DFT-r2SCAN gives CaAuC3 (P-3m1, No. 164) a magnetic moment per atom of 0.00 μB/atom.

DFT-r2SCAN predicts that RbCeSnSe4 (P4/nbm, No. 125) (remark: the magnetic order is undecided) has a maximum on-site magnetic moment of 1.02 μ_B, a saturation magnetisation μ_0M_s of 0.05 T and an energetic preference for ferromagnetism over the lowest-lying alternative ordering of 0.0 meV per magnetic atom.

r²SCAN+rVV10 gives Rb4MgF6 (R-3c, No. 167) an enthalpy of formation of -3.21 eV atom⁻¹.

DFT-r2SCAN gives Nb5Au2 (I4/mmm, No. 139) a density ρ of 11.40 g/cm³, a signed distance to the hull of all other phases (positive above) of 32 meV per atom, a cohesive energy of the solid of 5.69 eV atom⁻¹ and a total density of states (TDOS) at E_F of 0.92 per eV per atom.

DFT-r2SCAN gives FeCo2Pd3 (P4/mmm) a mean atomic volume of 13.2 A^3/atom.

DFT-r2SCAN predicts that Co2Zn (P2_1/m, No. 11) has a mean atomic volume of 11.6 A^3/atom.

DFT-HSE06 predicts that MgHfO3 (R3c) (remark: without LO-TO splitting) has a highest-frequency Γ mode without LO–TO splitting of 767 1/cm.

DFT-r2SCAN predicts that Ag11V12IF72 (P2/m) has a mean atomic volume of 14.8 A^3/atom.

DFT-r2SCAN predicts that ScPt3 (P6_3/mmc, No. 194) has an enthalpy of formation of -1.04 eV atom⁻¹. Measurements on ScPt3 (Pm-3m) find a formation enthalpy of -0.98 eV/atom.

DFT-r2SCAN gives Fe6AlB6 (Cmmm) a density ρ of 6.45 g/cm³, a signed distance to the hull of all other phases (positive above) of 6 meV per atom, a cohesive energy of the solid of 5.57 eV atom⁻¹ and a total density of states (TDOS) at E_F of 0.36 per eV per atom.

r²SCAN+rVV10 gives CsCuMoTe4 (I-4) a shear elastic modulus of 12 GPa and a Young's modulus E of 31 GPa.

DFT-r2SCAN gives the (100) surface plane of Bi4AuMo2ReO16 (P1, No. 1) a cation-site H2O adsorption energy of -1.21 eV and a cation-site NH3 adsorption energy of -2.11 eV.

DFT-r2SCAN gives Sc5As4Te (Immm) a computed bandgap of 0.00 eV.

r²SCAN+rVV10 predicts that YHfZrO5Cl (P2_1/c, No. 14) has a bulk modulus B of 85 GPa.

r²SCANh gives KNaLa2Ag(BO3)3 (Ima2, No. 46) a computed bandgap of 3.70 eV.

DFT-r2SCAN predicts that the (010) surface plane of CuInZrS3 (Cmcm, No. 63) has an ionization potential of 4.70 eV.

r²SCAN+rVV10 gives the (111) surface plane of zinc diselenite (Pbcn, No. 60) (remark: perhaps lowered by a distortion) a γ_surf of 0.50 J m⁻².

r²SCAN+rVV10 gives ZnIn3P4 (P-43m, No. 215) a density ρ of 4.64 g/cm³, a signed distance to the hull of all other phases (positive above) of 90 meV per atom, a cohesive energy of the solid of 3.22 eV atom⁻¹ and a total density of states (TDOS) at E_F of 0.33 per eV per atom.

DFT-r2SCAN gives the (10-10) surface plane of ZrGa2 (P6_3/mmc, No. 194) a work function of 3.87 eV.

r²SCAN+U predicts that CuFeO(PO4) (Pnma, No. 62) has an enthalpy of formation of -1.87 eV atom⁻¹.

DFT-r2SCAN predicts that Ba2As7I (P2_13, No. 198) has a magnetic moment per atom of 0.00 μB/atom.

r²SCAN+rVV10 gives the (001) surface plane of Mg4Sn11Te16 (P4/mmm, No. 123) a γ_surf of 0.33 J m⁻².

DFT (LDA) predicts that the (107) surface plane of V3WRe5Al (I4/mmm, No. 139) has a γ_surf of 3.78 J m⁻².

vdW-DF3-opt2 predicts that W3Se2S4 (Cm, No. 8) has a barrier height for layer gliding of 1.98 meV Å⁻².